Within LAK, Ba3TaSn2O9 (P4/mmm) (remark: doubtful: it includes the strain energy of another functional's geometry) is found to have an energy of formation of -2.76 eV per atom.
Ni3AgCu2Ge2 (Pmm2) was studied in revPBE, where its energy of formation equals 0.01 eV per atom.
YAlN2 (P4/mmm) was studied in DFT (PBEsol), where its energy of formation equals -1.18 eV per atom.
ZrSiC₂ (P6₃mc) was studied in DFT (PBE), where its energy of formation equals -0.04 eV per atom.
TaWS₄ (P6̄m2) was studied in rev-vdW-DF2, where its energy of formation equals -1.07 eV per atom.
Within DFT (LDA), InB3N4 (C2/m) (remark: doubtful: it includes the strain energy of another functional's geometry) is found to have an energy of formation of -0.79 eV per atom.
Within DFT (PBEsol), Pd₂Ni₂SiGe₃ (Pm) is found to have an energy of formation of -0.46 eV per atom.
Within DFT (LDA), ZnSnN₂ (R3m) (remark: doubtful: it includes the strain energy of another functional's geometry) is found to have an energy of formation of -0.12 eV per atom.
Within DFT (r2SCAN), NbAg (Pmma) is found to have an energy of formation of 0.29 eV per atom.
Cu3Au-type Pt₃Sn was studied in DFT (PBE), where its energy of formation equals -0.37 eV per atom. In experiments on Pt3Sn (Pm-3m), the formation enthalpy is -200.8 kJ/mol (298 K, direct calorimetry).
Within DFT (PBE), Ba₃SeTe₂ (P6̄m2) is found to have an energy of formation of -1.82 eV per atom.
CdP2 (Pa-3) was studied in DFT (PBE), where its energy of formation equals 0.17 eV per atom.
A sheet of ZrSeTe was studied in DFT (LDA) (remark: doubtful: it includes the strain energy of another functional's geometry), where its energy of formation equals -1.03 eV per atom.
Within PBE+rVV10L, Cs2LiInCl4 (P4mm) (remark: doubtful: it includes the strain energy of another functional's geometry) is found to have an energy of formation of -1.69 eV per atom.
Within DFT (PBEsol), Fe3PtSeTe3 (P3m1) (remark: doubtful) is found to have an energy of formation of -0.02 eV per atom.
Within DFT (LDA), MoSeTe (P6̄m2) is found to have an energy of formation of -0.43 eV per atom.
Within DFT (PBEsol), Ba₂SrTi₃O₉ (P4/mmm) is found to have an energy of formation of -3.24 eV per atom.
Within DFT (PBEsol), Sr₃Nb₂HfO₉ (P3̄m1) is found to have an energy of formation of -3.12 eV per atom.
MgP₂TiS₆ (C2) was studied in PBE+D3(BJ) (remark: not the ground state), where its energy of formation equals -0.81 eV per atom.
Within rVV10, WPtSe₄ (P2/m) is found to have an energy of formation of -0.17 eV per atom.
InGa₂As₃ (P3m1) was studied in PW91 (remark: doubtful: it includes the strain energy of another functional's geometry), where its energy of formation equals -0.30 eV per atom.
Ti₂AlRuO₆ (R3) was studied in DFT (PBEsol) (remark: doubtful: it includes the strain energy of another functional's geometry), where its energy of formation equals -2.47 eV per atom.
GeSi₂C₃ (C2/m) was studied in DFT (PBE), where its energy of formation equals 0.52 eV per atom.
Hf₂ZrSn₃N₈ (P1) was studied in r²SCAN+D3(BJ)-ATM (remark: doubtful: it includes the strain energy of another functional's geometry), where its energy of formation equals -0.73 eV per atom.